Simulation summary

YScTa₂O₈ (space group No. 8), in the unit cell of LaScTa₂O₈ by HSE06 → calculated energy gap 5.1 eV
CsW3Cl9 (space group P-3), -1.6% biaxial strain in the (0001) plane by optB88-vdW → calculated energy gap 0.0 eV
tetragonal BaTiO3 (space group P4mm) by GW (G0W0 from PBE) → calculated energy gap 3.4 eV [observed: band gap 3.25 eV]
beta-lead(IV) oxide by HSE06 → calculated energy gap 0.0 eV [observed: optical gap 1.7 eV (β)]
CuAu-ordered GaAlN₂ by HSE06 → calculated energy gap 3.9 eV
PbZnTe₂, two-dimensional structure, strained +1% along both in-plane axes by PBE0@PBE → calculated energy gap 2.1 eV
NbMnP (space group Pnma), -3% uniaxial strain along [010] by PBEsol → calculated energy gap 0.0 eV
Ni₂Al₅ (space group No. 139), uniaxial strain ∥ [110]: +1.2% by r2SCAN+rVV10 → calculated energy gap 0.0 eV
fluorite-type Al₂Cu, -3% biaxial strain parallel to (001), zero out-of-plane strain by LDA → calculated energy gap 0.0 eV [observed: unstrained Al2Cu (Al2Cu type, I4/mcm): band gap 0 eV (a metal, no gap)]
wurtzite GaSb (space group P63mc), -0.5% biaxial strain in the (0001) plane by PBE0 → calculated energy gap 1.5 eV [observed: GaSb (P63mc): band gap 0.84 eV (nanostructure, monochromated valence EELS onset)]
TaHfSe₄ (space group No. 187), in the unit cell of TaMoSe₄ by vdW-DF-cx → calculated energy gap 0.0 eV
TiTaMo (space group No. 74), +5.4% [100]/[001] shear strain by PBE → calculated energy gap 0.0 eV